Q: What does HSE06 hybrid DFT give for Li<sub>2</sub>Sc<sub>2</sub>STe<sub>3</sub> in C2, #5?
A: The calculated band gap is 2.47 eV.

Q: What does DFT (PBEsol) give for LiScPtSi in F-43m, #216 ((001) biaxial strain, ε = -2%)?
A: The calculated band gap is 1.20 eV.

Q: What does B3LYP give for Ba<sub>2</sub>OsBiO<sub>6</sub> in R-3, #148 (uniaxially strained by +1.5% along [1-100]) (remark: not the ground state)?
A: The calculated band gap is 2.28 eV.

Q: What does HSE06 hybrid DFT give for K<sub>3</sub>Cd<sub>2</sub>Cl<sub>7</sub> in I4/mmm, #139?
A: The calculated band gap is 3.89 eV.

Q: What does rSCAN give for HfGe in P6<sub>3</sub>/mmc, #194?
A: The calculated band gap is 0.00 eV.
Measurements on HfGe (Pnma) find a band gap of 0 eV (metallic, no gap).

Task: estimate the HSE06 hybrid DFT result for Fr<sub>2</sub>LuAgBr<sub>6</sub> in Fm-3m, #225 (uniaxially strained by +0.75% along [110]).
Answer: calculated band gap 4.25 eV

Q: What does DFT-LDA give for Pb<sub>4</sub>CdSTe<sub>4</sub> in R-3m, #166?
A: The calculated band gap is 0.24 eV.

Q: What does GLLB-SC give for anatase-type SnO<sub>2</sub>?
A: The calculated band gap is 3.92 eV.
In experiments on SnO2 (rutile, P42/mnm), the band gap is 3.7 eV.

Task: estimate the HISS result for Ba<sub>2</sub>Ag<sub>3</sub>Ga in Pmm2, #25.
Answer: calculated band gap 0.00 eV

Q: What does HSE06 hybrid DFT give for La3Y3Zn3AlIn2 in Imm2?
A: The calculated band gap is 0.00 eV.

Q: What does MN15 give for SnPbGe<sub>2</sub>Si<sub>8</sub> in P1, #1 ((010) biaxial strain, ε = +2.4%)?
A: The calculated band gap is 1.59 eV.

Q: What does HSE06 hybrid DFT give for Ti<sub>3</sub>Ga in Pmmn, #59?
A: The calculated band gap is 0.00 eV.